Simulation summary

Within GGA-PBEsol, K2LaLuTe4 (potassium lanthanum lutetium telluride) (space group #12) is found to have a V/N of 35.4 Å^3/atom.

Within GGA-PBE, a two-dimensional structure of PbSn3S2Se2 (biaxial in-plane strain ε = +3%) is found to have an E_strained − E_unstrained of 10.95 meV atom⁻¹ and a mean in-plane stress (σxx + σyy)/2 (negative in compression) of 1.153 N/m.

In experiments on unstrained SiO2 (quartz, P3121), the static permittivity is 4.5 (approximate). alpha-quartz SiO2 (space group #154) (biaxially strained by +1.2% in the (0001) plane) was studied in GGA-PBE, where its static k value equals 4.5.

anti-CdI2-type Ti2O (space group #164) (P = 2 GPa) was studied in GGA-PBEsol, where its basal-plane resistivity scaling figure of merit (ρ0λ) equals 22.18 10⁻¹⁶ Ω m² and its product of resistivity and electron mean free path along the c direction equals 10.52 10⁻¹⁶ Ω m².

Within GGA-PBEsol, BaLa2ZrO6 (barium lanthanum zirconium oxide) (space group #14) (-3% axial strain along [010] at fixed cross-section) is found to have an E_strained − E_unstrained of 6.902 meV atom⁻¹ and a stress along the uniaxial loading direction (positive for tension) of -4.042 GPa.

Within GGA-PBE, AuAsSn2O6 (space group #25) is found to have a calculated lowest direct band-gap energy E_dir of 0.460 eV.

Within r²SCAN, Pb2FeTaO6 (lead iron tantalum oxide) (space group #123) (remark: not the ground state) is found to have a magnetic moment per atom of 0.48 μB/atom.

Experimentally, unstrained TiBaO3 (P4mm) has a volume of 12.86 Å³/atom (diffraction). tetragonal TiBaO3 (biaxially strained by +0.8% in the (100) plane) was studied in r2SCAN+D3(BJ), where its V/N equals 12.9 Å^3/atom.

Fe3PdN (space group Pm-3m) was studied in LDA, where its magnetic moment per atom equals 1.45 μB/atom.

Within GGA-PBE, FeBiLaScO6 (space group #146) is found to have a maximum local spin moment of 3.921 μB.

Within MACE-MPA-0 (machine-learned potential), Cr3MnAs4 (space group P2/m) is found to have a V/N of 16.5 Å^3/atom.

Measurements on SbNbO4 (Pna21) find a band gap of 3.12 eV (powder). Within HSE03, SbNbO4 (space group #65) is found to have a calculated energy gap of 0.94 eV.

Li18Ga5Si3 (lithium gallium silicide) (space group #156) was studied in r²SCAN, where its calculated energy gap equals 0.00 eV.

HgCdSbCl (space group #156) (P = 0.5 GPa) was studied in SevenNet-l3i5 (machine-learned potential), where its V/N equals 35.5 Å^3/atom.

Within GGA-PBE, Ca2BiTaO6 (space group Pmm2) is found to have a harmonic mean of the directional hole effective masses of 1.160 m_e.

Within GGA-PBEsol, InGaN2 (indium gallium nitride) (space group #115) (biaxially strained by -0.5% in the (001) plane) is found to have an out-of-plane strain ε⊥ for the (001) orientation of 0.589 %.

Experiment gives BiAlO3 (perovskite, R3c) at ambient pressure a density of 8.201 g/cm³ (from unit-cell volume). BiAlO3 (bismuth aluminum oxide) (space group #160) (P = 2.5 GPa) was studied in GGA-PBEsol, where its lattice parameter a equals 5.327 Å, its c-axis length equals 6.654 Å, its ρ equals 8.652 g cm⁻³, its average distance from each atom to its closest neighbor equals 1.941 Å, its shortest Bi–X distance (X in the first shell) equals 2.283 Å and its longest Bi–X distance (X = first-shell neighbor) equals 2.283 Å.

BiGaO3 (bismuth gallium oxide) (space group #12) was studied in LDA, where its calculated lowest direct band-gap energy E_dir equals 1.712 eV.

Within GGA-PBE, a two-dimensional structure of SnSe (tin selenide) (biaxial in-plane strain ε = +4.5%) is found to have an E_strained − E_unstrained of 23.23 meV atom⁻¹ and a mean in-plane stress (σxx + σyy)/2 (negative in compression) of 1.463 N/m.

When AuY (Pm-3m) is measured, a = 3.559 Å (CsCl type, 298 K). CsCl-type AuY was studied in GGA-PBEsol, where its ρ equals 10.60 g cm⁻³, its average distance from each atom to its closest neighbor equals 3.076 Å, its lattice parameter a equals 3.551 Å and its ⟨dNN⟩ (Au site, 8-fold coordination) equals 3.076 Å.

Within GGA-PBE, PdNiCoPtSi8 (space group #160) is found to have a V/N of 14.7 Å^3/atom.

Tl2SiF6 (space group #225) (biaxially strained by -1% in the (111) plane) was studied in rev-vdW-DF2, where its V/N equals 17.0 Å^3/atom.

HfZrSnS6 (hafnium zirconium tin sulfide) (space group #156) was studied in PET-OMat-S+D3(BJ) (machine-learned potential), where its bulk modulus B0 equals 41 GPa.

Within GGA-PBEsol, SrLaGaO4 (space group I4mm) (+0.75% biaxial strain in the (110) plane) is found to have a V/N of 13.3 Å^3/atom.